- Mo2NbNi3Ti6 [Cmmm]: LDA calculated VBM–CBM gap 0.00 eV
- BaCaSn2Zn2 [P-3m1]: AM05 (remark: doubtful: it relaxed to a cell whose proportions differ from the given one's by over 8%) calculated VBM–CBM gap 0.00 eV
- CaO6Sc2Zr [R-3]: r²SCAN calculated VBM–CBM gap 4.94 eV
- tin disulfide [Pna2_1]: HSE06 calculated VBM–CBM gap 2.86 eV; vs experiment: SnS2 (hexagonal, P-3m1): band gap 2.3 eV
- CCsFO3Sn [P-6m2]: DD-r2SCANH calculated VBM–CBM gap 4.79 eV
- Ge3SiSn4 [R3m]: HSEsol calculated VBM–CBM gap 0.00 eV
- germanium carbide [P4_2/mnm]: HSE06 calculated VBM–CBM gap 3.04 eV
- cadmium metastannate [Pnma]: DD-r2SCANH calculated VBM–CBM gap 3.40 eV; vs experiment: band gap 3.0 eV (powder)
- Co2LaRh [R-3m]: PBEsol+SOC calculated VBM–CBM gap 0.00 eV
- CdGaSe2Te2Tl [C2], on the lattice of CdInGaSe2Te2: LDA calculated VBM–CBM gap 0.36 eV
- AsCdFMgO4 [C2/c]: B1WC calculated VBM–CBM gap 4.12 eV
- InGa2P3 [I-4m2], at 8 GPa: CAM-B3LYP calculated VBM–CBM gap 4.66 eV
- Cd3Mg2SeTe4 [R3m]: r2SCAN+rVV10 calculated VBM–CBM gap 1.08 eV
- BaHfAs2O8 [C2/m], at 16 GPa: HSEsol calculated VBM–CBM gap 5.62 eV
- Sc3InN4 [I4/mmm], at 3 GPa: PBEsol calculated VBM–CBM gap 0.46 eV
- Ir5Mn [Cmmm]: r2SCAN+SOC calculated VBM–CBM gap 0.00 eV
- Ag2Zn [I4/mmm], +1.2% biaxial strain in the (100) plane: HSE06 calculated VBM–CBM gap 0.00 eV
- As2BaCdSr [Cmc2_1], -1% biaxial strain in the (001) plane: HSE06 calculated VBM–CBM gap 1.21 eV
- Al3AsPSb [C222_1]: r²SCAN calculated VBM–CBM gap 1.54 eV
- MgNiO2 [Pmmm], -1.5% uniaxial strain along [001]: PBEsol+DMFT calculated VBM–CBM gap 4.64 eV
- Cd6HgSe3Te4 [R3m]: HSE06 calculated VBM–CBM gap 0.74 eV
- CoCsS2 [Immm], -1.2% uniaxial strain along [001]: PBEsol+DMFT calculated VBM–CBM gap 0.00 eV
- CdSn2ZnO4 [Pm]: HSE06 calculated VBM–CBM gap 1.43 eV
- NbRu3Ti2 [P4/mmm], on the lattice of ZrTi2Ru3: r²SCAN calculated VBM–CBM gap 0.00 eV